{"formula": "ordered W0.5Mo0.5N", "sg": "P63/mmc, No. 194", "xc": "LDA", "atomic volume [Å3/atom]": 9.8}
{"formula": "ordered BaZr0.5Ti0.5O3", "sg": "Pmm2, No. 25", "case": "-1% isotropic strain within the (001) plane", "experiment": "unstrained BaZr0.5Ti0.5O3 (alloy, Pm-3m): band gap = 3.3 eV (diffuse reflectance)", "xc": "r2SCAN", "calculated energy band gap [eV]": 2.86}
{"formula": "PtPdTi2Si4", "sg": "Pm, No. 6", "case": "lattice parameters set to Ti2PdNiSi4 values", "xc": "WC", "remark": "doubtful", "electronic DOS in a window of about ±0.2 eV centered on the Fermi energy [states/eV per atom]": 0.248}
{"formula": "AgNaO", "sg": "I4/mmm, No. 139", "case": "I-4m2 starting geometry", "xc": "PBE", "E − E(I4/mmm) [meV per atom]": 0.00}